Computed values

| crystal | symmetry | system | theory | volume [Å³/atom] | experiment |
|---|---|---|---|---|---|
| rhombohedral nickel carbide | No. 167 | +2.4% isotropic strain within the (0001) plane | MACE-MPA-0 (machine-learned potential) | 10 | - |
| orthorhombic Al1 Cu1 Sc2 | No. 38 | - | r²SCAN | 19 | - |
| tetragonal Ga1 Pt2 Sr1 Ti1 | No. 119 | - | HSE06 | 20 | - |
| tetragonal Al1 Ga2 N4 Sc1 | No. 115 | - | MACE-MPA-0 (machine-learned potential) | 12 | - |
| ZrCoAl5 | P4/mmm | - | AM05 | 16 | - |
| tetragonal lithium gallium oxide | No. 122 | - | r2SCAN+rVV10 | 11 | LiGaO2 (Pna21): volume 10.75 Å³/atom (diffraction) |
| tetragonal Ag1 C1 Ru1 Sc2 | No. 123 | - | SevenNet-0 (machine-learned potential) | 16 | - |
| tetragonal Ag1 Al1 Cu1 Ga1 O4 | No. 82 | - | GAM | 13 | - |
| rhombohedral ordered PbS$_{0.5}$Se$_{0.5}$ | No. 166 | - | LDA | 26 | - |
| rhombohedral Al1 Ir1 Mo2 Ru4 | No. 166 | - | HSE06 | 14 | - |
| Sr3CaLi2 | P4/mmm | - | HSE06 | 43 | - |
| cubic Ir1 Mg1 Nb1 Ru1 | No. 216 | - | PET-OMAD-S (machine-learned potential) | 15 | - |